Within r2SCAN, ZrCuGe in Pnma is found to have a vF (rms) of 3.89 10⁵ m/s, a ħω_p,a of 3.77 eV, an ωp,b of 2.70 eV and a c-axis plasma energy ħω_p of 2.83 eV.

Within r2SCAN, the indium monoselenide (110) surface in I4/mmm is found to have a surface energy γ of 0.24 J/m2.

In the lab, Cu2SiS3 (Cc) shows a band gap of 2.56 eV (powder). Within HSE06, monoclinic Cu2SiS3 is found to have a calculated lowest direct bandgap of 2.46 eV.

As measured, ZrRu (Pm-3m) has a volume of 17.21 Å³/atom (diffraction). Within r2SCAN, CsCl-type ZrRu is found to have a V/N of 17.3 A^3/atom.

As measured, HfSiO4 (I41/amd) has a Young's modulus of 297 GPa (powder, nanoindentation). Within r2SCAN, reidite-type hafnium silicate is found to have a modulus of elasticity in shear of 123 GPa and a Young's modulus (Y) of 318 GPa.

Experimentally, Cu2ZnGeSe4 (phase not stated) has a thermal conductivity of 3.21 W/(m K) (300 K). stannite Cu2ZnGeSe4 in I-42m was studied in r2SCAN (remark: without scattering by electrons), where its κ_lat along the a axis at 300 K from the phonon Boltzmann equation in r2SCAN equals 7.28 W m-1 K-1, its lattice thermal conductivity along the b axis at 300 K (BTE, r2SCAN) equals 7.28 W m-1 K-1, its c-axis phonon thermal conductivity κph at T = 300 K (Boltzmann transport equation, r²SCAN meta-GGA) equals 6.33 W m-1 K-1, its directionally averaged lattice thermal conductivity κl at 300 K for a monoisotopic composition (Peierls–Boltzmann equation, r2SCAN) equals 7.05 W m-1 K-1 and its lattice thermal conductivity along the most conductive direction at 300 K (BTE, r2SCAN) equals 7.28 W m-1 K-1.

Ti4SnSe8 in R-3m was studied in Meep, on r2SCAN+rVV10, where its WGP extinction ratio at 365 nm equals 22.3 dB and its transmission of the wire grid at 365 nm equals 68 %.

HfTiAl in P-3m1 was studied in r2SCAN, with independent particles, where its film k at 365 nm equals 2.92 and its n_film(365 nm) equals 2.64.